DFT results

Task: estimate the PET-OMat-S (machine-learned potential) result for ZnCuSe2 [R3m].
Answer: formation enthalpy -0.4 eV per atom

Q: What does LDA give for Zn3Cd4BeTe8 [Pm]?
A: The m_h* (harmonic average over directions) is 0.221 mₑ.

Q: What does r2SCAN give for AlScYN3 [Imm2] (+2.4% uniaxial strain along [001])?
A: The a-axis length is 3.147 angstrom, the lattice constant b is 4.618 angstrom, the c lattice constant is 9.728 angstrom, the density is 4.765 g cm⁻³, the average nearest-neighbor distance ⟨d_NN⟩ is 2.171 angstrom and the shortest Y–neighbor distance in the first coordination shell is 2.312 angstrom.

Task: estimate the PET-MAD-S 1.6 (machine-learned potential) result for Al4PAs2Sb [Pmm2].
Answer: G_Hill 37.73 GPa and Young's modulus (Voigt–Reuss–Hill average) 94.70 GPa

Q: What does PBEsol give for Zn2IrLi [Fm-3m]?
A: The cell volume per atom is 13 Å³/atom.

Experiment gives HfN (Fm-3m) at ambient pressure a volume of 11.53 Å³/atom (diffraction).
Task: estimate the PBE result for hafnium nitride [P6_3/mmc] (at 15 GPa).
Answer: cell volume per atom 11 Å³/atom

Task: estimate the TPSS result for ZrY2Ba [P-6m2] (remark: doubtful: it includes the strain energy of another functional's geometry).
Answer: formation enthalpy 0.2 eV per atom

Q: What does PET-OMAD-S (machine-learned potential) give for TaHfC2 [C2/m] (C2/m order)?
A: The formation enthalpy is -0.9 eV per atom.